[PBE] rocksalt TiC: volume = 10 Å³/atom [experiment: volume 10.13 Å³/atom (diffraction)]
[SevenNet-0 (machine-learned potential)] BiGaO₃ (R-3c): volume = 12 Å³/atom
[Tersoff (force field)] orthorhombic tridymite (SiO₂) (C222₁): volume = 16 Å³/atom [experiment: volume 15.08 Å³/atom (diffraction)]
[HSE06] ordered InAs₀.₅P₀.₅ (P-4m2): calculated band gap = 0.6 eV
[PBE+D3(BJ)] SnCdO2 (P4mm), on the lattice of SnZnO2: average nearest-neighbor distance = 2.190 Å, ⟨dNN⟩ (Cd site, 4-fold coordination) = 2.231 Å
[PET-MAD-S 1.6+D3(BJ) (machine-learned potential)] wurtzite InN: softest optical mode frequency at q = 0 (negative if unstable) = 87.36 1/cm
[PW91] ordered Cd₀.₂Mg₀.₈S (R3m): harmonic mean of the directional hole effective masses = 0.634 m_0
[MACE-MPA-0+D3(BJ) (machine-learned potential)] ordered CdS₀.₅Se₀.₅ (Cm), (100) in-plane biaxial strain of -0.5%: strain energy = 0.221 meV atom⁻¹, mean in-plane stress σ∥ (positive = tensile) = -0.259 GPa
[PBEsol+D3] GaAl₂PAs₂ (P3m1), -1.5% axial strain in the [0001] direction: harmonic mean of the directional hole effective masses = 0.204 m_0, strain energy = 2.096 meV atom⁻¹, σ (uniaxial, tension positive) = -2.023 GPa
[PET-OMAD-S (machine-learned potential)] h-TiAl₂, (001) in-plane biaxial strain of -1.2%: softest optical mode frequency at q = 0 (negative if unstable) = 222.9 1/cm
[MACE-MPA-0 (machine-learned potential)] SnSi₄C (Cm) (remark: without LO-TO splitting): highest-frequency Γ mode without LO–TO splitting = 706 1/cm
[HSE06@PBE] cubic NaTaO₃ (Pm-3m), +3% equibiaxial strain in (001), other strain components zero: calculated direct band gap = 4.727 eV [experiment: unstrained NaTaO3 (perovskite, Pnma): band gap 4.0 eV (approximate)]
[PET-OMat-S (machine-learned potential)] rock-salt ZrC (Fm-3m): volume = 13 Å³/atom [experiment: volume 12.98 Å³/atom (298 K, diffraction)]
[LDA] NbSiC₂ (R3m) (remark: doubtful: it includes the strain energy of another functional's geometry): enthalpy of formation = 0.1 eV per atom
[PBEsol] ScGaO₃ (P6₃/mmc): volume = 11 Å³/atom
[PBEsol] AgCuAl (P3m1), -1.2% axial strain in the [0001] direction: mean strain normal to the load axis = 0.378 %
[PBE] Ca₂HfPtO₆ (C2/m): volume = 12 Å³/atom
[PBE+D3(BJ)] CdSn3Cu2O6 (P4mm): net spin moment = 0.0 μ_B/atom
[PBEsol] YGa2N3 (Immm): effective mass of electrons = 0.12 m_0
[PBE] BaSnO₃ (R-3c): total energy with respect to the Imma structure = 0.00 meV atom⁻¹
[PBEsol] ZrO2 (P42/nmc), -0.5% biaxial strain in the (001) plane: unit-cell edge length a = 3.569 Å, lattice parameter c = 5.188 Å, density = 6.193 g/cc, average nearest-neighbor distance = 2.072 Å, d_min(O–first shell) = 2.072 Å, d_max from O to its first coordination shell = 2.072 Å [experiment: unstrained ZrO2 (tetragonal, P42/nmc): a = 5.11 Å (face-centred fluorite-type cell), density 6.09 g/cm³ (ceramic, Y2O3-stabilised)]
[revPBE] cubic BaTiO3 (Pm-3m): calculated band gap = 1.9 eV [experiment: band gap 3.41 eV (thermal gap from high-temperature equilibrium conductivity (above 600 C), conductivity minimum vs PO2)]
[PBE+U] PbTiO3 (Pm-3m), on the lattice of PbHfO3: calculated direct band gap = 2.070 eV
[PBEsol] RbInTe₂ (I4/mcm): volume = 35 Å³/atom